When the point defect S_N (site 1 of 8) in monoclinic Ge₅HfN₈ [Pm] (1/16 substitution) is calculated with DFT (PBE), the substitutional energy is 1.75 eV.
We ran DFT (PBEsol) on a neutral Al vacancy in InAlSb2 [R3m] (28-atom cell, from the pure elements) (remark: doubtful) and found that its ΔE_f is 2.39 eV.
We ran SevenNet-0 (machine-learned potential) on tetragonal ordered Hf₀.₅Zr₀.₅N [P4/mmm] and found that its cell volume per atom is 12.0 A^3/atom.
When orthorhombic ordered Mg₀.₇₅Zn₀.₂₅Se [Cmmm] is calculated with DFT (PBEsol), the cell volume per atom is 19.8 A^3/atom.
We ran DFT (PBE) on the point defect V_Ge (q = 0) (next to 3 Fe and 6 Sc) in trigonal ScFeGe [P31m] (27-atom host supercell) and found that its average DOS within approximately ±0.4 eV of the Fermi level is 0.960 states/eV per atom, its spin polarization around the Fermi energy is -41.57 %, its net μ_spin per cell is 16.27 μB and its max. atomic spin moment m_s is 2.256 μB.
We ran DFT (PBEsol) on the point defect Cd_Al in trigonal silver aluminum disulfide [P3m1] (1/9 substitution) and found that its lattice parameter a is 3.532 Å, its c lattice constant is 6.734 Å, its avg. dopant–NN distance (6 neighbors) is 2.614 Å and its ΔV_atom/V_atom is 1.831 %.
When triclinic ordered Sn₀.₂₅Ge₀.₁₂₅Si₀.₆₂₅ [P1] is calculated with AM05, the formation energy is 0.10 eV atom⁻¹.
We ran DFT (PBEsol) on Sn2S3Te [R-3m] and found that its cell volume per atom is 25.5 A^3/atom.
We ran rev-vdW-DF2 on CuFeCl4 [C2/m] and found that its cell volume per atom is 20.8 A^3/atom.
We ran DFT-LDA on the point defect Ta_W in α-tungsten monoboride (with 25% tantalum) and found that its average DOS within approximately ±0.4 eV of the Fermi level is 0.292 states/eV per atom.
When the point defect V_Ti (q = 0) in cubic ordered Hf₀.₇₅Ti₀.₂₅N [Pm3̄m] (32-atom cell, μ_i = μ_i(pure element)) is calculated with SevenNet-l3i5 (machine-learned potential), the ΔE_f is 1.87 eV.
When a thin (001)-oriented layer of strontium hydride (with a thickness of about 14 Å) is calculated with HSE06 hybrid DFT, the computed min. direct gap is 3.844 eV.
When a sheet of Hf3S5Te [R3] (1 layer) is calculated with HSE06@PBE (remark: doubtful), the E_vac − E_CBM is 4.58 eV.
We ran SevenNet-0+D3(BJ) (machine-learned potential) on a neutral Al vacancy (next to 3 As and 1 Sb) in Al2AsSb [P3m1] (36-atom cell, from the pure elements) and found that its ΔE_f is 1.74 eV.
We ran DFT-LDA on the point defect Hg_Zn (q = 0) in trigonal MgHgZnTe₃ [P3m1] (24-atom cell, μ_i = μ_i(pure element)) (remark: doubtful: it includes the strain energy of another functional's geometry) and found that its ΔE_f is 0.23 eV.
When the orthorhombic tantalum(V) oxide(010) surface [Cmmm] (12.9 Å thick) is calculated with PBE0@PBE, the computed min. direct gap is 4.501 eV. Experiment gives bulk Ta2O5 (Amm2) a band gap of 4.0 eV (powder, diffuse reflectance).